DFT (LDA) run on rutile titanium dioxide, (001) slab, 8.8 Å thick layer finished: ionization potential = 6.65 eV [observed: ionisation energy = 7.36 eV (single crystal, (001) face, photoelectron spectroscopy)]
MS2 run on cubic nickel orthosilicate (Fd-3m), Bi substituting for Si, 1/4 substitution (remark: doubtful: it includes the strain energy of another functional's geometry) finished: substitution energy = 6.23 eV
PBE+SOC run on cubic cadmium (Fm-3m), (001) slab, 11.3 Å thick layer finished: calculated band gap = 0.00 eV [observed: bulk Cd (phase not stated): band gap = 0 eV (metallic, no gap)]
DFT-PBE run on tetragonal ordered PbZr0.5Ti0.5O3 (P4mm), Bi substituting for Pb (site 2 of 2), 1/8 substitution (remark: doubtful) finished: net spin moment of the cell = 0.926 μB, largest spin moment on one atom = 0.146 μB
DFT-PBEsol run on orthorhombic tungsten trisulfide (Imma), neutral S vacancy (3-fold site), cell size N_atoms = 32 finished: density of states within about 0.4 eV of the Fermi level = 0.513 states/eV per atom
DFT-PBEsol run on trigonal Co-Cu compound Co2Cu (P-3m1), (10-10) slab, 10.7 Å thick layer finished: mean distance to the nearest neighbour = 2.392 Å, distance between the film's outermost nuclei = 9.652 Å, shortest distance between two atoms = 2.329 Å
DFT-PBE run on orthorhombic magnesium scandium boride (MgScB4) (Pmmm), In substituting for Mg, 1/4 substitution (remark: doubtful: it includes the strain energy of another functional's geometry) finished: substitution energy = 2.07 eV
DFT-r2SCAN run on ThGa2 (P6/mmm), Y substituting for Th, 1 in 8 finished: substitution energy = -0.12 eV
MS2 run on tetragonal Ru-Ir-Ga-Al compound RuIrGaAl (P4mm), (110) slab, 6.3 Å thick layer finished: work function = 4.89 eV
rSCAN run on zinc-blende MgSe (F-43m), (110) surface, 4.2 Å film finished: surface energy = 0.45 J/m²
optB88-vdW run on Ge2SSe (Pmc21), sheet, 1 layer finished: electron affinity = 3.54 eV
PBE0@PBE run on orthorhombic ordered Mg0.5Zn0.5O (Pmn21), (100) slab, 6.6 Å thick layer finished: calculated band gap = 4.66 eV [observed: Mg0.5Zn0.5O (alloy, P63mc): band gap = 4.5 eV (film)]